DFT results

According to DFT (r2SCAN), HfZrTiO6 (Imm2) has a calculated bandgap of 2.1 eV.

At the r2SCAN+rVV10 level, V6Na3N11 (P4bm, tetragonal) (pressure: 5 GPa) shows a CBM effective mass of 1.62 m₀.

At the DFT (r2SCAN) level, Al4GaInAs6 (C222, orthorhombic) (biaxially strained by -1.2% in the (001) plane) (remark: doubtful) shows a CBM effective mass of 0.34 m₀.

According to PBE+D3+SOC, SrKCl3 (P4/mbm, tetragonal) (remark: doubtful) has a hole effective mass (harmonic mean over directions) of 1.820 m₀.

At the SevenNet-l3i5 (machine-learned potential) level, GaIn2Sb3 (P3m1, trigonal) (biaxially strained by +1.5% in the (10-10) plane) shows a volume per atom of 35 A^3/atom.

According to r2SCAN+SOC, TaW2 (Fmmm) has a density of states N(E) averaged over approximately EF ± 0.2 eV of 0.434 states/eV per atom and an average band velocity magnitude at EF of 7.276 10⁵ m/s.

According to r2SCANh, ZrHfS2Se2 (P3m1, trigonal) (biaxially strained by +2.4% in the (0001) plane) has a calculated minimum vertical band gap of 1.856 eV.

According to HSE06@PBE, NbNa3O8 (I-42m, tetragonal) (biaxially strained by -1% in the (001) plane) has a calculated bandgap of 5.2 eV.

At the DFT-PBEsol level, AlRuLa2O6 (P4/mmm, tetragonal) (pressure: 2.5 GPa) shows a ΔV/V0 of -1.149 %.

At the MACE-MPA-0 (machine-learned potential) level, LiZnGa2 (P2/m) shows a volume per atom of 16 A^3/atom.

According to DFT (LDA), Zn2CaP2 (P-3m1, trigonal) (biaxially strained by +2% in the (0001) plane) has a volume per atom of 19 A^3/atom. In experiments on unstrained Zn2CaP2 (P-3m1), the volume is 19.31 Å³/atom (diffraction).

At the SevenNet-l3i5 (machine-learned potential) level, NbRuPb2O6 (P4/mmm, tetragonal) shows a formation energy from the elements of -1.5 eV per atom.

At the PBE+D3 level, Al2SeS (P-6m2, hexagonal) (remark: doubtful: it includes the strain energy of another functional's geometry) shows a formation energy from the elements of -0.8 eV per atom.

At the DFT-PBEsol level, AlB2-type tantalum diboride (pressure: 4 GPa) shows a density of states N(E) averaged over approximately EF ± 0.2 eV of 0.329 states/eV per atom and an average band velocity magnitude at EF of 8.935 10⁵ m/s.

According to DFT-PBEsol, Mo2Ti4CN (P-3m1, trigonal) has a density of states N(E) averaged over approximately EF ± 0.2 eV of 0.911 states/eV per atom.

At the SevenNet-l3i5+D3(BJ) (machine-learned potential) level, LuSi2NbO8 (I-4m2, tetragonal) ((001)-plane biaxial strain: +3%, cell clamped out of plane) shows a strain energy of 26.59 meV/atom and an average in-plane stress (σxx + σyy)/2 (tensile > 0) of 11.73 GPa.

According to optB88-vdW, Ga2In3PAs4 (Imm2, orthorhombic) (+6.75% [001]/[010] shear strain) has a strain energy of 14.17 meV/atom and a shear stress τ of 2.537 GPa.

At the DFT-PBEsol level, Sc2GeSiO7 (Cm, monoclinic) shows a CBM effective mass of 2.20 m₀.

At the DFT-PBEsol level, tetragonal barium peroxide (I4/mmm, tetragonal) shows a volume per atom of 16 A^3/atom. In the lab, BaO2 (I4/mmm) shows a volume of 16.33 Å³/atom (diffraction).

According to GW (G0W0@PBE), HZO (P-4m2, tetragonal) has a calculated minimum vertical band gap of 6.008 eV.

At the DFT (LDA) level, manganese metagermanate (R3c, rhombohedral) (biaxially strained by -2.4% in the (0001) plane) shows a net spin moment of 0.0 μ_B/atom.

At the DFT (LDA) level, InB5As6 (Amm2, orthorhombic) shows a volume per atom of 19 A^3/atom.

According to DFT-PBEsol, cubic hafnium oxide has a calculated bandgap of 3.6 eV. As measured, HfO2 (monoclinic, P21/c) has a band gap of 5.31 eV (powder, 300 K, diffuse reflectance).

At the DFT-PBE level, a sheet of TiPtS3Se (remark: doubtful) shows an E_vac − E_CBM of 5.2 eV.

According to r2SCAN+rVV10, Sn2SiGe3 (P3m1, trigonal) (remark: doubtful: it includes the strain energy of another functional's geometry) has a formation energy from the elements of 0.1 eV per atom.

At the GFN1-xTB (tight binding) level, GaB5N3As3 (P-6m2) (remark: doubtful: it relaxed to a cell whose proportions differ from the given one's by over 8%) shows a volume per atom of 13 A^3/atom.

According to GLLB-SC, AlScYN3 (Imm2, orthorhombic) has a calculated minimum vertical band gap of 2.562 eV.

At the DFT-PBE level, Zn2SeTe (P3m1, trigonal) (biaxially strained by -1% in the (10-10) plane) shows a calculated minimum vertical band gap of 0.436 eV. As measured, unstrained ZnSe0.5Te0.5 (alloy, F-43m) has a band gap of 2.3 eV.

According to PBE+D3, BiHgCdF (P-6m2, hexagonal) has a density of states N(E) averaged over approximately EF ± 0.2 eV of 0.237 states/eV per atom and an average band velocity magnitude at EF of 5.977 10⁵ m/s.

At the DFT-PBEsol level, AlInSb2 (Cm, monoclinic) (uniaxial strain ∥ [010]: +2%) shows a volume per atom of 25 A^3/atom.

At the DFT-PBE level, Li2PbSn (P4/mmm) (+3% uniaxial strain along [110], other dimensions held) shows a calculated bandgap of 0.0 eV.

At the PET-OMat-S (machine-learned potential) level, Cd2MnTe3 (Cm) (+3% uniaxial strain along [010]) shows a volume per atom of 35 A^3/atom.